crystal	symmetry	system	experimental value	method	remark	result
HoN2Zr	R-3m, No. 166	-	-	r2SCAN	-	bulk modulus 223 GPa
O48Ru15Y16Zn	P-1, No. 2	-	-	r2SCAN	the magnetic order is undecided	net moment 0.17 μB/atom
CaF4Mg	C2/c, No. 15	(110) facet	-	r2SCAN	-	surface energy 0.72 J/m2
SeTe2Zn3	Cc, No. 9	-	-	HSE06	-	calculated least direct gap 2.22 eV; calculated band gap with spin-orbit coupling 1.98 eV
Ba3Ir2MgO9	P6_3/mmc, No. 194	-	-	r2SCAN	-	density 7.75 g/cm³; cohesive energy 5.33 eV/atom; states at Fermi level 0.173 per eV per atom
Si3Ti2Zr3	P6_3/mcm, No. 193	-	-	r2SCAN	-	energy of formation -0.89 eV/atom
Ag2GeHgSe3Te	Cm, No. 8	-	-	derived from HSE06, and from the study of doping limits (r2SCAN+rVV10, against HSE06's band edges)	-	span between the two doping limits 0.35 eV
B6CdO18SnSr6	R-3, No. 148	-	-	r2SCAN	-	shear modulus 43 GPa; Young's modulus 111 GPa
enargite-type Cu3PS4	-	-	volume = 17.52 Å³/atom (diffraction)	r2SCAN+rVV10	-	volume 16.9 Å³/atom
MnO6Sn2Zn	R3, No. 146	-	-	HSE06	-	calculated least direct gap 2.07 eV
AlCuHg2Te4	Pmn2_1, No. 31	-	-	a search for surface states (r2SCAN)	may differ on a face or cut of like energy; a narrow gap among heavy atoms, without spin-orbit coupling	calculated semilocal surface band gap 0.48 eV
SrZrO3	Pnma	(001) surface	-	r2SCAN	with the NH3 split	adsorption energy of NH3 on a metal or metalloid ion -1.13 eV
B3Ti2	Cmcm, No. 63	(010) facet	-	the study of adsorption in HSE06+D4 (starting from r2SCAN's structures)	-	adsorption energy of H by HSE06+D4 -0.94 eV; adsorption energy of CO by HSE06+D4 -4.30 eV; adsorption energy of H less that of CO by HSE06+D4 3.35 eV
cubic perovskite BaO3Zr	-	-	-	an optimally tuned hybrid (PBE-based)	-	tuned share of exact exchange at short range 24.8 %; spread of the Wannier function that it's tuned on 1.78 Å²
BiGa2P	I-42d, No. 122	Be on the Ga site (BeGa)	-	a hydrogen-like model (on r2SCAN's band mass)	a hydrogen-like estimate	defect's deepest level, from the nearer band edge 0.01 eV; Be's acceptor level above the valence-band top 0.01 eV
Ca2Hf3O8	C2/m, No. 12	-	-	DD-r2SCANH with spin-orbit coupling	-	calculated band gap 7.21 eV
CFe2SiY	Cmcm, No. 63	-	-	r2SCAN+rVV10	-	net moment 0.00 μB/atom
Ag13Ga5	Pm, No. 6	-	-	r2SCAN+rVV10	-	net moment 0.00 μB/atom
Mg7O32PbZn24	P1, No. 1	-	-	r2SCANh	-	volume 11.9 Å³/atom
orpiment (As2S3)	P2_1/c, No. 14	neutral vacancy on the As sublattice (VAs)	-	r2SCAN+rVV10	-	change of the net moment by a vacancy 1 μB
N2OZr8	C2/m, No. 12	(001) facet	-	r2SCAN+rVV10	-	surface energy 1.96 J/m2
Gd7ScNb8O32	C2	-	-	r2SCAN	-	energy of formation -3.40 eV/atom
AsBeCsO4	Pna2_1, No. 33	(110) facet	-	r2SCAN	-	surface energy 0.38 J/m2
LiSbZr	P4/nmm, No. 129	-	-	r2SCAN	-	calculated band gap 0.00 eV